Computed values

cubic Fr2MoCuI6 (Fm-3m) (pressure: 1.5 GPa) was studied in GGA-PBEsol (remark: not the ground state), where its V/N equals 34.2 A^3/atom.
Cu3CdZn2O6 (P3m1) was studied in GGA-PBEsol (remark: doubtful), where its net spin moment equals 0.05 μB per atom.
Hf2Ti2As (P-3m1) was studied in HSEsol, where its V/N equals 19.3 A^3/atom.
Within r²SCAN, tetragonal Ag3Cu (I4/mmm) is found to have a N(E) within ~0.2 eV of E_F of 0.269 states/eV per atom, a mean carrier speed at the Fermi energy of 13.03 10⁵ m/s, a direction-averaged ω_p of 9.040 eV, an ω_p (basal plane) of 9.009 eV, an unscreened plasma frequency along c of 9.102 eV and an orientation-averaged ρλ product of 8.318 10⁻¹⁶ Ω m².
hexagonal MgMoN2 (P6_3/mmc) (pressure: 6 GPa) was studied in PET-OMAD-S (machine-learned potential), where its V/N equals 9.4 A^3/atom. As measured, MgMoN2 (P63/mmc) at ambient pressure has a volume of 9.68 Å³/atom (298 K, diffraction).
L12 CrPt3 ((001) biaxial strain, ε = -0.75%) was studied in GGA-PBEsol (remark: without LO-TO splitting), where its highest phonon wavenumber at q = 0 (without LO–TO splitting) equals 212 cm^-1.
tetragonal MnPtNi2 (P4/mmm) was studied in GGA-PBEsol, where its E_form equals -0.20 eV atom⁻¹.
chalcopyrite CuGaTe2 (I-42d) (+1.5% uniaxial strain along [110]) was studied in GGA-PBEsol, where its theoretical bandgap energy equals 0.30 eV. Measurements on unstrained CuGaTe2 (chalcopyrite, I-42d) find a band gap of 1.23 eV.
InGa3Al3P7 (R3m) was studied in r2SCAN-L, where its effective mass of electrons equals 0.41 m0.
Within B3LYP, Ga3AlP2Sb2 (Cmm2) (+3% uniaxial strain along [001]) is found to have a theoretical minimum direct band gap of 1.028 eV, a strain energy of 5.807 meV atom⁻¹ and an axial stress under uniaxial loading (tensile positive) of 2.470 GPa.
Within r²SCAN, monoclinic HgZnSeTe (Cc) (remark: without LO-TO splitting) is found to have a highest phonon wavenumber at q = 0 (without LO–TO splitting) of 210 cm^-1.
trigonal Rh3P3I5F (P31m) was studied in PET-MAD-S 1.6+D3(BJ) (machine-learned potential), where its Hill shear modulus equals 15.69 GPa, its Hill Young's modulus E_H equals 41.39 GPa, its c11 equals 97.57 GPa, its c12 equals 43.81 GPa, its c13 equals 12.33 GPa and its c33 equals 47.21 GPa.
Within DFT-LDA, tetragonal NaAgGa2S4 (I-4) is found to have an E_form of -0.80 eV atom⁻¹.
cubic Sr8RuIr3 (Pm-3m) (+2% axial strain in the [111] direction) was studied in rVV10, where its N(E) within ~0.4 eV of E_F equals 0.789 states/eV per atom, its strain energy equals 0.754 meV atom⁻¹ and its axial stress under uniaxial loading (tensile positive) equals 0.410 GPa.
Within HSE, rhombohedral Ni3C (remark: without LO-TO splitting) is found to have a highest phonon wavenumber at q = 0 (without LO–TO splitting) of 699 cm^-1.
rhombohedral PbCdSe2 (R-3m) (under uniaxial strain of +2% in the [0001] direction, other dimensions fixed) was studied in r2SCANh, where its theoretical bandgap energy equals 1.16 eV.
tetragonal Ta3ZrW2 (P4/mmm) (+1% axial strain in the [001] direction) was studied in HSE, where its theoretical bandgap energy equals 0.00 eV.
rhombohedral PbSi3Ge4 (R3m) ((0001) biaxial strain, ε = -1.5%) was studied in rev-vdW-DF2, where its N(E) within ~0.2 eV of E_F equals 0.162 states/eV per atom, its strain energy equals 4.830 meV atom⁻¹ and its average in-plane stress (tensile positive) equals -1.922 GPa.
Within HSE, Ru2CuAl3 (P4/mmm) is found to have a lowest optical phonon frequency at Γ (imaginary shown as negative) of 118.3 cm^-1.
tetragonal SrLiBi (I4_1md) was studied in PET-OMat-S (machine-learned potential), where its V/N equals 31.0 A^3/atom.
Within GGA-PBEsol, tetragonal BaSr2Hf3O9 (P4/mmm) is found to have a bulk modulus B of 170 GPa.
cubic TiPtSi (F-43m) ((001) biaxial strain, ε = +0.5%) was studied in PET-MAD-S 1.6 (machine-learned potential), where its V/N equals 16.9 A^3/atom.
CaTe (P63/mmc) (+1% uniaxial strain along [1-100]) was studied in DD-r2SCANH, where its theoretical bandgap energy equals 2.84 eV. In the lab, unstrained CaTe (Fm-3m) shows an optical gap of 4.1 eV.
Within RPA@r2SCAN, RuIr2 (P-3m1) (remark: doubtful: it includes the strain energy of another functional's geometry) is found to have an E_form of 0.00 eV atom⁻¹.